Simulation summary

HSE06 run on Ag2In4BiSbTe4 (C222) finished: calculated Eg (direct) = 0.208 eV
HISS+SOC run on Pb2SSe (R3m) finished: calculated Eg (direct) = 0.988 eV; vs measured: PbS0.5Se0.5 (alloy, Fm-3m): band gap 0.33 eV (300 K)
HSE06 run on KTlCdHfS4 (I222) finished: calculated Eg (direct) = 3.667 eV
HSE06+D3(BJ) run on 1T-platinum(IV) sulfide (P-3m1) finished: calculated Eg (direct) = 1.599 eV
LDA run on C6H9N3S2 (P21), -1.2% biaxial strain in the (001) plane finished: calculated Eg (direct) = 1.865 eV
HSE06 run on RbAlS2 (Immm) finished: calculated Eg (direct) = 4.040 eV, median energy of optical excitations = 8.470 eV
B3PW91 run on Tl2GeSe3 (P-1) finished: calculated Eg (direct) = 2.076 eV; vs measured: band gap 1.7 eV (triclinic)
DSH run on scandium oxybromide (Pmmn) finished: calculated Eg (direct) = 6.573 eV
DD-RSH-CAM run on tribromofluoromethane (Pnma), at a pressure of 4.5 GPa finished: calculated Eg (direct) = 5.915 eV
evGW@r2SCAN run on tantala (C2/m), uniaxially strained by +2.4% along [001], zero transverse strain finished: calculated Eg (direct) = 6.210 eV; vs measured: unstrained Ta2O5 (Amm2): band gap 4.0 eV (powder, diffuse reflectance)
HSE06 run on Pb2CdSnS4 (R-3m), keeping the Pb2CdSnSe4 lattice finished: calculated Eg (direct) = 1.057 eV
B1WC run on Be2Zn2STe3 (Pmm2), at a pressure of 1.5 GPa finished: calculated Eg (direct) = 2.355 eV, median energy of optical excitations = 6.011 eV
HSE06 run on HgMg4Se2Te3 (R3m) finished: calculated Eg (direct) = 1.586 eV
HSE06+D3 run on coronene (P21/c), at a pressure of 4 GPa finished: calculated Eg (direct) = 2.986 eV; vs measured: C24H12 (P21/c): optical gap 2.8 eV (film, 100 nm, electron energy-loss spectroscopy)
HSE06 run on zinc-blende indium(III) antimonide finished: calculated Eg (direct) = 0.310 eV; vs measured: band gap 0.18 eV (zincblende, 298 K)
GW (G0W0@HSE06) run on SiGe3N4O2 (P1), ε_biax = +4.5% in the (001) plane finished: calculated Eg (direct) = 5.317 eV